Calculated properties

Compound, Space group, Case, Method, Remark, Result, measured
monoclinic NNi₂₇Si₃₆, Cm, non-spin-polarized, r2SCAN meta-GGA, -, heat of formation -0.36 eV/atom, -
monoclinic Ag₃InO₈P₂(11-2) slab, C2/m, -, r2SCAN meta-GGA, -, surface energy γ 0.61 J m⁻², -
LiSrP, P63/mmc, -, DD-r2SCANH with spin-orbit coupling, -, energy by which the lowest direct gap exceeds the band gap with the DD-r2SCANH functional 0.11 eV, -
Nb3Rh, Pm-3n, -, r2SCAN meta-GGA, -, density ρ 9.28 g/cm3; energy above the lowest-energy combination of other phases -29 meV per atom; cohesive energy Ec 6.47 eV/atom; DOS at the Fermi level 0.56 per eV per atom, -
LuO₃V perovskite, -, -, r2SCAN+U, -, maximum local magnetic moment 1.52 μB; magnetization 0.43 T; energy of the lowest non-ferromagnetic order relative to the ferromagnetic state 5 meV per magnetic atom, "ordered moment 1.2 μB (single crystal, for V, single-crystal neutron diffraction and spherical neutron polarimetry)"
rhombohedral Ge₃La₈SbTe₄, R-3m, -, r2SCAN+rVV10, -, degree of elongation of the equilibrium particle shape 1.01; flatness of the equilibrium crystal shape 1; Wulff area ratio A_{hkl}/A_total for the dominant form 100 %; area-weighted mean surface energy from the Wulff construction 0.70 J m⁻²; E_form (5 nm NP) -1.348 eV/atom; ECS sphericity 0.81, -
rhombohedral Cu₃Mg₂Rh(11-23) slab, R-3m, -, r2SCAN meta-GGA, -, surface energy γ 1.49 J m⁻², -
Mg4ZnSe5, R3m, -, r2SCAN meta-GGA, -, net magnetization 0.00 Bohr magnetons per atom, -
TlSc31O32(O2)16, Cm, -, r2SCAN meta-GGA, -, heat of formation -3.06 eV/atom, -
orthorhombic BaNpO₄(102) slab, Pbcm, -, r2SCAN meta-GGA, -, surface energy γ 0.74 J m⁻², -
Fe5Co4, I4/mmm, dilute Ta solute, r2SCAN meta-GGA, -, solution energy of Ta 0.62 eV; E_sol(Ta) at the solubility limit 0.73 eV; misfit volume of Ta 6.9 Å3, -
cuprostibite (Cu₂Sb), -, (001) surface, DFT (PBEsol), -, surface energy γ 0.58 J m⁻², -
hexagonal CaGa₂, P6₃/mmc, -, r2SCAN meta-GGA, -, net magnetization 0.00 Bohr magnetons per atom, -
orthorhombic BaCu₃Si₂(221) slab, Cmcm, -, r2SCAN meta-GGA, -, surface energy γ 0.92 J m⁻², -
PdGe64, R-3m, interstitial Cu, "the study of a defect (r2SCAN, against HSE06's band edges)", -, "E_form (mid-gap Fermi level, growth conditions favoring the defect) 1.45 eV; energy to form the interstitial from its elemental reservoir at a mid-gap Fermi level 1.45 eV", -
hexagonal C₂PbTi₃, P6₃/mmc, non-spin-polarized, r2SCAN meta-GGA, -, density ρ 7.58 g/cm3; cohesive energy Ec 6.16 eV/atom; DOS at the Fermi level 0.343 per eV per atom, -
orthorhombic AsNiRh(210) slab, Pnma, non-spin-polarized, r2SCAN meta-GGA, -, surface energy γ 1.19 J m⁻², -
monoclinic CsMo₂S₃Tc(100) slab, P2₁/m, -, the study of adsorption in BEEF-vdW (on RPBE's structures), -, Bayesian error estimate σ for the adsorption energy of hydrogen (BEEF-vdW) 0.11 eV; Bayesian error estimate σ for the adsorption energy of sulfur (BEEF-vdW) 0.10 eV; BEEF-vdW ensemble uncertainty in the adsorption energy difference between H and S 0.10 eV, -
Cd2SnGeAs4, I-4, -, r2SCAN+rVV10, -, density ρ 5.62 g/cm3; energy above the lowest-energy combination of other phases 3 meV per atom; cohesive energy Ec 2.96 eV/atom, -
Sc5Zr3N8, R-3m, -, r2SCAN+rVV10, -, heat of formation -2.21 eV/atom, -
tetragonal Al₂SrTe₄, I422, -, "derived from HSE06, and from the study of doping limits (r2SCAN+rVV10, against HSE06's band edges)", -, Fermi energy range ΔEF between the two doping limits 1.65 eV, -
hexagonal ErFe₃Ge₂, P6/mmm, -, r2SCAN meta-GGA, -, shear elastic modulus 78 GPa; Young's modulus E 195 GPa, -
Cu2MgO4, I41/amd, (105) surface, r2SCAN+U, may be polar, surface energy γ 1.04 J m⁻², -
orthorhombic B₄TaW₂, Immm, -, r2SCAN meta-GGA, -, degree of elongation of the equilibrium particle shape 1.09; flatness of the equilibrium crystal shape 1.06; Wulff area ratio A_{hkl}/A_total for the dominant form 66 %; area-weighted mean surface energy from the Wulff construction 2.21 J m⁻²; E_form (5 nm NP) -0.327 eV/atom; ECS sphericity 0.90, -
tetragonal ordered CdSe₀.₅S₀.₅, P-4m2, -, r2SCAN meta-GGA, -, bulk modulus B 56 GPa, -
triclinic Ag₂GeHgS₂Te₂(100) slab, P1, -, r2SCAN meta-GGA, -, surface energy γ 0.22 J m⁻², -
monoclinic Al₃₁BiGe₁₆Te₁₆, P2, -, HSEsol, -, heat of formation -0.23 eV/atom, -
cubic ordered In₁.₅Ga₀.₅O₃, Ia-3, Gaᵢ defect, "the study of a defect (r2SCAN, against HSE06's band edges)", -, "E_form (mid-gap Fermi level, growth conditions favoring the defect) -0.43 eV; energy to form the interstitial from its elemental reservoir at a mid-gap Fermi level -1.05 eV", -
monoclinic CuPt₇Rh₁₆, Cm, copper dissolved at low concentration, r2SCAN meta-GGA, with the Cu on Rh, dopant heat of solution ΔH_sol -0.08 eV; dopant solution enthalpy ΔH_sol at the solid solubility limit 0.36 eV; impurity relaxation volume Ω_rel -1.7 Å3; solute-vacancy binding energy 0.00 eV, -
tetragonal Al₂O₆Se, P4₂/mnm, -, "the study of doping limits (r2SCAN+rVV10, against HSE06's band edges)", -, p-type Fermi-level pinning energy above the valence-band maximum 0.14 eV; n-type doping limit below the conduction band minimum 0.81 eV, -
orthorhombic ordered MgTe₀.₇₅S₀.₂₅(010) slab, Pmm2, -, the study of adsorption in HSE06+D4 (starting from r2SCAN+rVV10's structures), -, ΔE_ads(CO) at the HSE06-D4 level -0.44 eV, -
Ba2WO3F4, Cc, -, r2SCAN+rVV10, -, heat of formation -3.50 eV/atom, -